crystal	symmetry	system	method	remark	result	experiment
Ca4InBi	P4mm	-	r²SCAN	-	volume 34 Å³/atom	-
NbZr2O6	P-3m1	under biaxial strain of +1.2% in the (0001) plane	GGA-PBEsol	doubtful: the average over energy may be far from the value at the Fermi level itself, and can even change the other way	density of states within about 0.2 eV of the Fermi level 0.676 states/eV per atom	-
MoSe2 (molybdenum diselenide)	-	sheet	HSE06@PBE	-	calculated smallest direct gap 1.977 eV	-
Ta2S5	Cmmm	at 3 GPa	GGA-PBEsol	-	volume 23 Å³/atom	-
CdZnS2	P3m1	constrained to the CdZnSe2 lattice	PET-OMat-S (machine-learned potential)	-	shear modulus (Hill average) 20.11 GPa; Young's modulus (Hill average) 49.02 GPa; elastic constant C11 54.74 GPa; elastic constant C12 18.20 GPa; elastic constant C13 11.86 GPa; elastic constant C33 68.16 GPa	-
CuCrO2 (cuprous chromite)	C2/m	under biaxial strain of +0.5% in the (001) plane	GGA-PBEsol	-	largest spin moment on one atom 2.675 μB; energy relative to the unstrained cell 0.204 meV/atom; mean in-plane stress, positive in tension 0.951 GPa	unstrained CuCrO2 (R-3m): ordered moment = 2.8 μB (single crystal, for Cr, 5 K, neutron diffraction)
Ge3SiO8	R-3	under biaxial strain of +1.2% in the (0001) plane	rigid-ion Morse (force field)	-	energy relative to the unstrained cell 3.918 meV/atom; mean in-plane stress, positive in tension 5.886 GPa	-
MgCd3S4	Amm2	ε_[001] = -4.5%, uniaxial	GGA-PBE	-	calculated smallest direct gap 1.392 eV	-